At the DFT-PBEsol level, fcc gold shows a Voigt-Reuss-Hill Poisson ratio ν_VRH of 0.435, a longitudinal acoustic velocity (polycrystalline average) of 3.272 km s⁻¹, a transverse acoustic velocity vT in polycrystalline form of 1.109 km s⁻¹ and a Debye temperature from elastic constants of 146.0 K. Measurements on Au (Fm-3m) find a Poisson's ratio of 0.42 (fcc, as drawn), a longitudinal speed of sound of 3.24 km/s (approximate), a transverse speed of sound of 1.176 km/s (298 K, quasi-isotropic) and a Debye temperature of 165 K (low-temperature value).

At the DFT-r2SCAN level, Pt [Fm-3m] shows a Voigt-Reuss-Hill Poisson ratio ν_VRH of 0.408, a longitudinal acoustic velocity (polycrystalline average) of 4.041 km s⁻¹, a transverse acoustic velocity vT in polycrystalline form of 1.592 km s⁻¹ and a Debye temperature from elastic constants of 216.2 K. Measurements on it find a Poisson's ratio of 0.39, a longitudinal speed of sound of 4.08 km/s (ultrasonic), a transverse speed of sound of 1.67 km/s (298 K) and a Debye temperature of 230 K (moderate-temperature value).

According to DFT-r2SCAN, rock-salt zirconium mononitride has a Voigt-Reuss-Hill Poisson ratio ν_VRH of 0.249, a longitudinal acoustic velocity (polycrystalline average) of 8.120 km s⁻¹, a transverse acoustic velocity vT in polycrystalline form of 4.695 km s⁻¹ and a Debye temperature from elastic constants of 676.5 K. Measurements on it find a Poisson's ratio of 0.25 and a Debye temperature of 515 K (calorimetric).

At the DFT-PBE level, fcc lithium metal shows a Voigt-Reuss-Hill Poisson ratio ν_VRH of 0.320. In the lab, Li (bcc, Im-3m) shows a Poisson's ratio of 0.36.

According to DFT-r2SCAN, A15 BiNb3 has a Voigt-Reuss-Hill Poisson ratio ν_VRH of 0.318, a longitudinal acoustic velocity (polycrystalline average) of 4.971 km s⁻¹, a transverse acoustic velocity vT in polycrystalline form of 2.567 km s⁻¹ and a Debye temperature from elastic constants of 319.7 K.

According to DFT-PBE, cubic CaSr7 [No. 225] has a Voigt-Reuss-Hill Poisson ratio ν_VRH of 0.291, a longitudinal acoustic velocity (polycrystalline average) of 2.854 km s⁻¹, a transverse acoustic velocity vT in polycrystalline form of 1.550 km s⁻¹, a Debye temperature from elastic constants of 137.0 K and a highest phonon frequency at q = 0 for the cell used in the calculation of 131.5 cm^-1.

According to DFT (LDA), zinc-blende aluminium phosphide [No. 216] has a Voigt-Reuss-Hill Poisson ratio ν_VRH of 0.272, a longitudinal acoustic velocity (polycrystalline average) of 7.934 km s⁻¹, a transverse acoustic velocity vT in polycrystalline form of 4.443 km s⁻¹ and a Debye temperature from elastic constants of 540.7 K. Measurements on it find a Debye temperature of 687 K (300 K).

At the PW91 level, face-centered cubic iridium shows a Voigt-Reuss-Hill Poisson ratio ν_VRH of 0.248, a longitudinal acoustic velocity (polycrystalline average) of 5.291 km s⁻¹, a transverse acoustic velocity vT in polycrystalline form of 3.064 km s⁻¹ and a Debye temperature from elastic constants of 414.5 K. When Ir (Fm-3m) is measured, the Poisson's ratio is 0.26 (fcc, 293 K), the longitudinal speed of sound is 5.38 km/s (298 K), the transverse speed of sound is 3.145 km/s (298 K, quasi-isotropic) and the Debye temperature is 430 K (fcc).